{"compound": "SrZnO2 (strontium zinc oxide)", "space_group": "Pnma", "method": "r²SCAN", "average κ_L at room temperature [W m-1 K-1]": 5.016, "directionally averaged lattice thermal conductivity at room temperature without isotope scattering [W m-1 K-1]": 5.062}
{"compound": "Cu2ZnI4 (copper zinc iodide)", "space_group": "I-42m", "system": "ε_[100] = +1%, uniaxial", "experiment": "Cu2ZnI4 (I-42m): band gap 3.1 eV (film, optical absorption)", "method": "DD-RSH-CAM", "calculated VBM–CBM gap [eV]": 4.17}
{"compound": "ordered CuNiAs0.5P0.5", "space_group": "P4mm", "method": "PET-OMat-S (machine-learned potential)", "B_0 [GPa]": 134}
{"compound": "Mo2N", "space_group": "P-31m", "experiment": "Mo2N (phase not stated): band gap 0 eV (a metal, no gap)", "method": "HSE", "calculated VBM–CBM gap [eV]": 0.00}
{"compound": "LiNbO3-type magnesium titanate", "space_group": "R3c", "system": "ε_[11-20] = +2%, uniaxial", "experiment": "unstrained MgTiO3 (geikielite (hexagonal), R-3): refractive index 2.19 (mean index)", "method": "r2SCAN+D3(BJ)-ATM", "relative permittivity ε_r (electronic contribution, averaged over directions)": 4.697, "n_∞ (orientational average)": 2.167}
{"compound": "YFe2Si2 (yttrium iron silicide)", "space_group": "Fmmm", "method": "PET-OMat-S (machine-learned potential)", "highest zone-center phonon frequency of the computed cell [cm^-1]": 417.5}
{"compound": "AlAs (aluminum arsenide)", "system": "ε_[110] = +1.5%, uniaxial", "experiment": "unstrained AlAs (F-43m): volume 22.67 Å³/atom (diffraction)", "method": "GFN1-xTB (tight binding)", "volume per atom [Å³ per atom]": 21.8}
{"compound": "Pt5NiSi3 (platinum nickel silicide)", "space_group": "Amm2", "method": "r²SCAN", "ΔH_f [eV per atom]": -0.66}
{"compound": "Ti-Au compound TiAu2", "space_group": "I4/mmm", "system": "ε_[100] = +1.6%, uniaxial", "experiment": "unstrained TiAu2 (I4/mmm): volume 16.74 Å³/atom (diffraction)", "method": "r²SCAN", "volume per atom [Å³ per atom]": 16.9}
{"compound": "Nb-Ag-Co compound NbAgCo4", "space_group": "F-43m", "method": "r2SCAN+SOC", "N(E) within ~0.2 eV of E_F [states/eV per atom]": 1.084, "maximum atom-resolved spin moment [μ_B]": 1.601, "maximum on-site orbital magnetic moment (absolute value) [μ_B]": 0.072}
{"compound": "Mg-Ni-Ag compound Mg2NiAg", "space_group": "P4/mmm", "method": "SevenNet-0 (machine-learned potential)", "volume per atom [Å³ per atom]": 16.4}
{"compound": "MgSc4Zr", "space_group": "P4/mmm", "method": "GGA-PBEsol", "basal-plane resistivity scaling figure of merit (ρ_0λ) [10⁻¹⁶ Ω m²]": 12.42, "ρλ figure of merit for c-axis transport [10⁻¹⁶ Ω m²]": 28.60, "ν (Hill average)": 0.278, "v_L (polycrystal) [km/s]": 5.311, "polycrystalline transverse sound velocity [km/s]": 2.943, "Debye temperature (elastic) [K]": 343.1}